Computed values

- rhombohedral AsCuNa5Sb (space group R3m, #160): r2SCAN+D3(BJ)+SOC V/N 23.6 Å³/atom
- triclinic Al2IrTi2 (space group P-1, #2): HSE06 V/N 15.2 Å³/atom
- InS (space group Pnnm): r2SCAN V/N 24.9 Å³/atom; vs experiment: volume 23.29 Å³/atom (diffraction)
- monoclinic ordered SrCd2Al0.5In0.5Si (space group C2, #5): PET-MAD-S 1.6 (machine-learned potential) V/N 23.9 Å³/atom
- PbBe7S5Se3 (space group P3m1): r2SCAN V/N 17.2 Å³/atom
- rhombohedral Cd2MgO6Zn3 (space group R3, #146): HISS V/N 13.0 Å³/atom
- orthorhombic Al4CuIr2Ni (space group C222, #21): r2SCAN V/N 13.1 Å³/atom
- tetragonal magnesium oxide (MgO) (space group I4/m, #87): LDA V/N 13.7 Å³/atom; vs experiment: MgO (Fm-3m): volume 9.31 Å³/atom (296 K, diffraction)
- tetragonal Ba2FO3Sc (space group P4/nmm, #129), uniaxial strain ε = -1.6% along [001]: PET-OMat-S (machine-learned potential) V/N 17.2 Å³/atom
- YbPd2Si2 (space group I4/mmm): MACE-MPA-0 (machine-learned potential) V/N 17.3 Å³/atom
- trigonal CsHKSb (space group P3m1, #156): BEEF-vdW V/N 42.0 Å³/atom
- face-centered cubic platinum, uniaxial strain ε = +3% along [111]: AM05 V/N 15.0 Å³/atom; vs experiment: unstrained Pt (Fm-3m): volume 15.09 Å³/atom (diffraction)
- antiperovskite OPbSr3 (space group Pm-3m, #221), under biaxial strain of +2% in the (110) plane: HISS+SOC V/N 28.0 Å³/atom; vs experiment: unstrained OPbSr3 (Pm-3m): volume 27.32 Å³/atom (diffraction)
- hexagonal InMg7 (space group P-6m2, #187): SCAN V/N 22.2 Å³/atom
- Nb4SiGe3Se4 (space group I-42m): optPBE-vdW V/N 19.9 Å³/atom
- CaTlO6Br (space group P312): LDA V/N 13.2 Å³/atom
- tetragonal Ta5V (space group P4/mmm, #123), uniaxial strain ε = -1.5% along [110]: HSE06 V/N 17.3 Å³/atom
- AlC2Zr3 MAX phase: PBEsol V/N 15.6 Å³/atom
- RbGe (space group P-62m): PBEsol V/N 45.2 Å³/atom; vs experiment: RbGe (P-43n): volume 35.92 Å³/atom (296 K, diffraction)
- rhombohedral ordered AlP0.2As0.4Sb0.4 (space group R3m, #160): PBEsol V/N 24.7 Å³/atom
- SbSeCl (space group Cmc21): PET-OMat-S+D3(BJ) (machine-learned potential) V/N 27.9 Å³/atom
- monoclinic LiMnNaScSe4 (space group P2/m, #10): PBEsol V/N 20.5 Å³/atom
- HfZrBi (space group I4/mmm): WC V/N 23.3 Å³/atom
- CuAu-ordered copper aluminum diselenide: rMS-RPBEl V/N 22.0 Å³/atom; vs experiment: CuAlSe2 (I-42d): volume 21.54 Å³/atom (diffraction)
- monoclinic FH2K2Na (space group Cm, #8): r2SCAN V/N 18.4 Å³/atom
- orthorhombic iodine monofluoride (IF) (space group Cmcm, #63): rVV10 V/N 27.4 Å³/atom
- monoclinic ordered Ba0.5Sr1.5Pd2Ag (space group C2, #5): AM05 V/N 24.2 Å³/atom
- tetragonal CaLaS2 (space group P4/mmm, #123): PET-MAD-S 1.6 (machine-learned potential) V/N 24.6 Å³/atom
- orthorhombic AuClRb2 (space group Cmcm, #63): HSE06 V/N 38.0 Å³/atom
- CoPtF6 (space group R-3), at 3 GPa: HISS V/N 12.0 Å³/atom; vs experiment: CoPtF6 (R-3) at ambient pressure: volume 12.46 Å³/atom (diffraction)
- Nb7Mo (space group I4/mmm): PET-MAD-S 1.6 (machine-learned potential) V/N 17.9 Å³/atom
- YInGa2N4 (space group I-4), -2.4% biaxial strain in the (001) plane: PBEsol V/N 13.6 Å³/atom